Calculated properties

[DFT-r2SCAN] Al3Cu (C2/m): computed band gap = 0.00 eV
[SevenNet-0 (machine-learned potential)] Zn2Pt2LaMg (P-3m1): elastic constant C44 = 12.48 GPa, Poisson's ratio (Hill average) = 0.418, longitudinal speed of sound in a polycrystal = 3.359 km/s, transverse speed of sound in a polycrystal = 1.263 km/s, elastic Debye temperature = 158.5 K
[DFT-HSE06] AuYS2 (R-3m): volume = 26.8 Å³ per atom
[DFT-PBEsol] Al3CuCo2 (C2/m): mean distance from Co to its 8 nearest neighbours = 2.477 Å, mean distance from Cu to its 8 nearest neighbours = 2.493 Å
[DFT-r2SCAN] SnGaYLa (Amm2): volume = 28.1 Å³ per atom
[PET-OMAD-S (machine-learned potential)] Zn4HfAg (P6/mmm): elastic constant C44 = 26.93 GPa, Poisson's ratio (Hill average) = 0.315, longitudinal speed of sound in a polycrystal = 4.076 km/s, transverse speed of sound in a polycrystal = 2.118 km/s, elastic Debye temperature = 283.0 K
[DFT-PBEsol] RhPt4Al5 (P4/mmm) (remark: without LO-TO splitting): highest zone-center phonon = 350 cm⁻¹
[r2SCAN+SOC] Cd6HgSe3Te4 (R3m) (remark: doubtful: it includes the strain energy of another functional's geometry): formation energy = -0.57 eV per atom
[DFT-HSE06] ZrMo4VN6 (R3), on the lattice of ZrNb4VN6: computed band gap = 0.00 eV
[WC] ZnSrLiF6 (P312) (remark: without LO-TO splitting): highest zone-center phonon = 439 cm⁻¹
[rVV10] Ge2As2Te5 (P-3m1), under uniaxial strain of -2.25% in the [11-20] direction: energy relative to the unstrained cell = 3.135 meV/atom, uniaxial stress, positive in tension = -1.561 GPa
[DFT-PBEsol] titanium dioxide(B) (C2/m): elastic Debye temperature = 608.7 K; vs observed: TiO2 (rutile, P42/mnm): Debye temperature 778 K (295 K, calorimetric, specific heat)
[vdW-DF2] WOI4 (I4/m): volume = 35.3 Å³ per atom
[SCAN+rVV10] MnRuNiAl (F-43m), +2.25% uniaxial strain along [001]: magnetic moment = 1.01 μB per atom
[rVV10] NbSn2Te6 (C2/m): mean distance from the Nb site to its 6 nearest neighbours = 2.850 Å
[SevenNet-0 (machine-learned potential)] ordered PbGe0.5Si3.5 (R3m) (remark: doubtful: it relaxed to a cell whose proportions differ from the given one's by over 8%): formation energy = 0.30 eV per atom
[DFT-HSE06] Al6P5As (P-4m2), under uniaxial strain of +1.6% in the [001] direction: computed band gap = 2.07 eV
[B3LYP] copper(I) dicyanamide (Cmcm), ε_biax = +1% in the (001) plane: computed smallest direct gap = 4.502 eV
[DFT-PBEsol] CdCu2SiSe4 (I-42m) (remark: without LO-TO splitting): highest zone-center phonon = 401 cm⁻¹
[DFT (LDA)] InRh2NbTa (Cmcm) (remark: doubtful: it includes the strain energy of another functional's geometry): formation energy = -0.36 eV per atom
[PBEsol+DMFT] Mn2ZrO6 (P-31m), under 2.5 GPa (remark: not the ground state): largest lasting moment of a d shell in the paramagnet = 2.901 μB, largest instantaneous moment of a d shell = 3.104 μB
[PET-OMat-S (machine-learned potential)] Zn2Ni5FeC2 (I4/mmm): transverse speed of sound in a polycrystal = 3.118 km/s, elastic Debye temperature = 474.1 K
[DFT-r2SCAN] YSc2InP (P4/mmm): lattice constant a = 4.913 Å, lattice constant c = 5.208 Å, density = 4.288 g/cm³, mean distance to the nearest neighbour = 2.689 Å, mean distance from P to its 6 nearest neighbours = 2.506 Å
[MACE-MPA-0 (machine-learned potential)] LaLiSTe (P3m1): formation energy = -1.65 eV per atom
[DFT (LDA)] Hg3Sb2I2 (P-1): density of states within about 0.2 eV of the Fermi level = 0.081 states/eV per atom
[N12] In6SeS3 (Pm): formation energy = -0.25 eV per atom
[DFT-r2SCAN] Ni4N (Pm-3m), -2.4% biaxial strain in the (001) plane, other dimensions held: density of states within about 0.2 eV of the Fermi level = 1.331 states/eV per atom, spin polarisation near the Fermi level = -59.40 %, largest spin moment on one atom = 0.760 μB, energy relative to the unstrained cell = 20.82 meV/atom, mean in-plane stress, positive in tension = -14.93 GPa
[MACE-MPA-0 (machine-learned potential)] OsNaKO4 (I-4) (remark: doubtful: it relaxed to a cell whose proportions differ from the given one's by over 8%): formation energy = -1.49 eV per atom
[DFT-HSE06] LiZrRuAs (F-43m): computed band gap = 1.30 eV
[DFT-r2SCAN] CoZr2 (I4/mcm): lattice constant a = 6.295 Å, lattice constant c = 5.566 Å, density = 7.268 g/cm³, mean distance to the nearest neighbour = 2.708 Å; vs observed: a = 6.36, c = 5.514 Å (303 K, powder XRD)
[SevenNet-0 (machine-learned potential)] Y5SbP4 (Immm), +4.5% shear strain between [010] and [001]: energy relative to the unstrained cell = 3.514 meV/atom, shear stress = 1.019 GPa
[DFT-PBEsol] AuLaOS (Cmme) (remark: without LO-TO splitting): highest zone-center phonon = 444 cm⁻¹